DFT results

Q: What does SOGGA give for AgCuO2 (C2/m)?
A: The volume is 11.5 Å³ per atom.
In the lab, AgCuO2 (R-3m) shows a volume of 12.39 Å³/atom (diffraction).

Q: What does r2SCAN give for Ti2SbP (P63/mmc)?
A: The volume is 18.0 Å³ per atom.

Task: estimate the r2SCAN result for trigonal LiInP (No. 164).
Answer: volume 20.9 Å³ per atom

Task: estimate the HSE06 result for B2 LuZn (Pm-3m).
Answer: volume 21.6 Å³ per atom
In the lab, it shows a volume of 21.27 Å³/atom (diffraction).

Q: What does PBEsol give for CsRb3H4Po4 (Imm2)?
A: The volume is 33.4 Å³ per atom.

Task: estimate the rigid-ion Morse (force field) result for orthorhombic Mg₂ZrO₄ (No. 74).
Answer: volume 12.0 Å³ per atom

Task: estimate the r2SCAN result for LaYAg2 (P4/mmm).
Answer: volume 25.7 Å³ per atom

Task: estimate the PBEsol result for orthorhombic ordered InP₀.₆As₀.₄ (No. 44).
Answer: volume 26.5 Å³ per atom

Q: What does GFN1-xTB (tight binding) give for monoclinic ordered Sn₀.₁₂₅Si₀.₃₇₅Ge₀.₅ (No. 6)?
A: The volume is 24.2 Å³ per atom.

Task: estimate the AM05+SOC result for tetragonal PbMg₂H₆ (No. 123).
Answer: volume 12.7 Å³ per atom

Task: estimate the PBEsol result for monoclinic monocalcium aluminate (CaAl₂O₄) (No. 11).
Answer: volume 10.3 Å³ per atom
As measured, CaAl2O4 (P21/c) has a volume of 12.73 Å³/atom (diffraction).

Q: What does PET-OMat-S (machine-learned potential) give for tetragonal ordered Mg₀.₅Zn₀.₅O (No. 115)?
A: The volume is 12.3 Å³ per atom.

Q: What does PBEsol give for Hf2VAu (P4/mmm)?
A: The volume is 18.0 Å³ per atom.

Q: What does MS2 give for tetragonal K₂PtH₄ (No. 139)?
A: The volume is 18.2 Å³ per atom.

Task: estimate the PBEsol result for trigonal RbGeSbI₆ (No. 149).
Answer: volume 45.3 Å³ per atom

Q: What does HSE06+D3(BJ) give for triclinic SbI₃Br₂Cl₆ (No. 2) (at 1.5 GPa)?
A: The volume is 28.8 Å³ per atom.